DFT results

1. Pt2 Se6 Sn1 in P-3m1, under uniaxial strain of -2.4% in the [1-100] direction: PBE+D3(BJ) cell volume per atom 22 Å3/atom
2. Al2 Ga4 P5 Sb1 in Cm, -1.6% biaxial strain parallel to (010): MACE-MPA-0 (machine-learned potential) cell volume per atom 22 Å3/atom
3. CuPt-ordered In0.5Ga0.5P, +1.5% biaxial strain parallel to (0001): PBE+D3(BJ) cell volume per atom 24 Å3/atom
4. defect chalcopyrite HgGa2Se4: DFT (LDA) cell volume per atom 25 Å3/atom
5. Bi1 O6 Sr2 Ta1 in Amm2, at p = 1.5 GPa: PET-MAD-S 1.6 (machine-learned potential) cell volume per atom 16 Å3/atom
6. Cu: DFT (PBE) cell volume per atom 12 Å3/atom; vs measured: volume 11.81 Å³/atom (diffraction)
7. Mg1 Se3 Zn2 in Imm2, under uniaxial strain of +1.5% in the [001] direction: WC cell volume per atom 24 Å3/atom
8. LiCaMg2 in P4/mmm, +1.2% biaxial strain in the (001) plane: SCAN cell volume per atom 26 Å3/atom
9. ordered Cd0.5Zn0.5S0.75Se0.25 in R3m, under uniaxial strain of +3% in the [0001] direction: DFT (PBEsol) cell volume per atom 23 Å3/atom
10. Ge3SiO8 in C2, +3% uniaxial strain along [100]: PET-OMat-S (machine-learned potential) cell volume per atom 16 Å3/atom
11. Cd5 Mg1 Se3 Te3 in P3m1, under uniaxial strain of -1% in the [0001] direction: DFT (PBEsol) cell volume per atom 31 Å3/atom
12. Ag6 Cu1 Li1 O4 in C2: MACE-MPA-0+D3(BJ) (machine-learned potential) cell volume per atom 14 Å3/atom
13. Co2 Fe2 Mn1 in Fmmm, -3% biaxial strain parallel to (001): MEAM (force field) cell volume per atom 11 Å3/atom
14. N1 W2 in P-31m, -2% biaxial strain parallel to (0001): PET-OMat-S (machine-learned potential) cell volume per atom 12 Å3/atom
15. Hf2W2AlC3 in P-3m1: SevenNet-l3i5 (machine-learned potential) cell volume per atom 14 Å3/atom
16. Al3 Ga2 In1 N6 in P31m: r2SCAN+D3(BJ) cell volume per atom 11 Å3/atom